In3GaAl2P6 (Cm), neutral P vacancy (site 6 of 6), 36-atom cell
functional: DFT-LDA
calculated largest gap near EF: 0.655 eV
calculated ε(lowest unoccupied) − ε(highest occupied): 0.000 eV

2H delafossite copper(I) aluminate, Br_O center, 1/16 substitution
functional: DFT (r2SCAN)
calculated largest gap near EF: 0.979 eV
calculated ε(lowest unoccupied) − ε(highest occupied): 0.000 eV

α-rubidium azide, Na_Rb center, 1/8 substitution
functional: hybrid DFT (HSE06)
calculated largest gap near EF: 5.444 eV
calculated ε(lowest unoccupied) − ε(highest occupied): 5.444 eV

MgS4Se2Zn5 (Cm), neutral Cu_i center, 24 atoms per supercell
functional: BEEF-vdW
calculated largest gap near EF: 1.436 eV
calculated ε(lowest unoccupied) − ε(highest occupied): 0.000 eV

HfGeO4 (I41/a), As substituting for Ge, 12.5% As
functional: HSE03
calculated largest gap near EF: 2.982 eV
calculated ε(lowest unoccupied) − ε(highest occupied): 1.009 eV
total magnetization of the cell: 1 μ_B
largest single-site spin moment (m_max): 0.186 μ_B

double perovskite strontium aluminum tantalate, Ir_Al center, 1/4 substitution
functional: DD-PBE0
calculated largest gap near EF: 4.692 eV
calculated ε(lowest unoccupied) − ε(highest occupied): 4.692 eV

CsTe4 (P21/c)
functional: r2SCAN+D4
calculated largest gap near EF: 0.678 eV
calculated ε(lowest unoccupied) − ε(highest occupied): 0.678 eV

CdO3Sb (R3), neutral F_i center, 30 atoms per supercell
functional: TASK
calculated largest gap near EF: 1.003 eV
calculated ε(lowest unoccupied) − ε(highest occupied): 0.000 eV

GeSc2Se4 (I41/amd)
functional: DFT (PBEsol)
calculated largest gap near EF: 0.558 eV
calculated ε(lowest unoccupied) − ε(highest occupied): 0.558 eV

Al3As3Ga4P4 (R3m), Pb_Al center (site 3 of 3), 1/9 substitution
functional: hybrid DFT (HSE06)
remark: doubtful: the k-mesh, or the interpolation on it, may be too coarse
calculated largest gap near EF: 0.808 eV
total magnetization of the cell: 1 μ_B
largest single-site spin moment (m_max): 0.112 μ_B

BaSiSr (Pnma), neutral V_Sr center, 24 atoms per supercell
functional: r2SCAN+D3(BJ)-ATM
remark: doubtful: the moment doesn't fit the electron count, so bands are partly filled on this k-mesh
calculated largest gap near EF: 0.271 eV
calculated ε(lowest unoccupied) − ε(highest occupied): 0.000 eV

Ag2SiTe4Zn (I-4), Bi_Si center, 1/5 substitution
functional: DD-r2SCANH
calculated largest gap near EF: 0.858 eV
calculated ε(lowest unoccupied) − ε(highest occupied): 0.655 eV
total magnetization of the cell: 1 μ_B
largest single-site spin moment (m_max): 0.159 μ_B

ordered Sc0.5Al0.5N (Pm)
functional: hybrid DFT (HSE06)
calculated largest gap near EF: 1.869 eV
calculated ε(lowest unoccupied) − ε(highest occupied): 1.869 eV

nickel metasilicate (NiSiO3) (C2/c), neutral V_Ni center (4-fold site), 40 atoms per supercell
functional: DD-RSH-CAM
calculated largest gap near EF: 4.811 eV
calculated ε(lowest unoccupied) − ε(highest occupied): 4.811 eV
total magnetization of the cell: 16 μ_B
largest single-site spin moment (m_max): 2.467 μ_B

MgZn6S7 (R3m)
functional: MS-PBEl
calculated largest gap near EF: 2.708 eV
calculated ε(lowest unoccupied) − ε(highest occupied): 2.708 eV

AlAs2In7P6 (R3m)
functional: PBEsol+D3
calculated largest gap near EF: 0.321 eV
calculated ε(lowest unoccupied) − ε(highest occupied): 0.321 eV

spinel CdIn2O4 (Fd-3m), Cu substituting for In, 1 in 8
functional: TASK
calculated largest gap near EF: 0.944 eV
calculated ε(lowest unoccupied) − ε(highest occupied): 0.944 eV

CeKS2 (R-3m)
functional: r2SCANh
remark: doubtful
calculated largest gap near EF: 1.790 eV

AlNaP2Se6, As_P center in a sheet, x_As = 12.5%
functional: HISS
calculated largest gap near EF: 3.546 eV
calculated ε(lowest unoccupied) − ε(highest occupied): 3.546 eV

AgCNO (Cmcm)
functional: DFT-LDA
calculated largest gap near EF: 1.849 eV
calculated ε(lowest unoccupied) − ε(highest occupied): 1.849 eV
experiment: optical gap 4.0 eV (optical)

C4GeSi4Sn (I-4)
functional: rVV10
calculated largest gap near EF: 1.143 eV
calculated ε(lowest unoccupied) − ε(highest occupied): 1.143 eV

Ga8Te3SeS4 (P1)
functional: DFT-LDA
calculated largest gap near EF: 0.351 eV
calculated ε(lowest unoccupied) − ε(highest occupied): 0.351 eV

AlCl4Hg2In (Cm)
functional: DFT (r2SCAN)
calculated largest gap near EF: 1.390 eV
calculated ε(lowest unoccupied) − ε(highest occupied): 1.390 eV

magnesia (MgO) (Fm-3m), Sn_Mg center, 1/16 substitution
functional: DFT (r2SCAN)
calculated largest gap near EF: 2.813 eV
calculated ε(lowest unoccupied) − ε(highest occupied): 2.813 eV
experiment: undoped MgO (magnesia, Fm-3m): band gap 7.8 eV

gunningite (H2O5SZn), neutral V_S center, 36 atoms per supercell
functional: hybrid DFT (HSE06)
remark: doubtful
calculated largest gap near EF: 2.922 eV

zinc metasilicate (ZnSiO3) (Pnc2)
functional: DD-r2SCANH
calculated largest gap near EF: 6.147 eV
calculated ε(lowest unoccupied) − ε(highest occupied): 6.147 eV

HfSSe3Zr (P-3m1), neutral S_i center, 48 atoms per supercell
functional: HSE06+D3(BJ)
calculated largest gap near EF: 1.008 eV
calculated ε(lowest unoccupied) − ε(highest occupied): 1.008 eV

NaAgGa2S4 (I-4), neutral S-on-Ag antisite, 32-atom cell
functional: hybrid DFT (HSE06)
remark: doubtful
calculated largest gap near EF: 1.566 eV

Cu3P2O8 (R3)
functional: B1WC
remark: not the ground state; doubtful
calculated largest gap near EF: 2.581 eV

Ga3InPSb3 (Amm2), Te_Sb center (next to 3 Ga and 1 In), 1/12 substitution
functional: hybrid DFT (HSE06)
calculated largest gap near EF: 0.460 eV
calculated ε(lowest unoccupied) − ε(highest occupied): 0.000 eV

CdGa2O6Sn (C2/c), Bi_Sn center, 1/4 substitution
functional: HISS
remark: doubtful
calculated largest gap near EF: 1.423 eV

Ni4O5Zn (C2/m), neutral V_O center (next to 4 Ni and 2 Zn), 30 atoms per supercell
functional: HSE12s
remark: not the ground state; doubtful
calculated largest gap near EF: 1.933 eV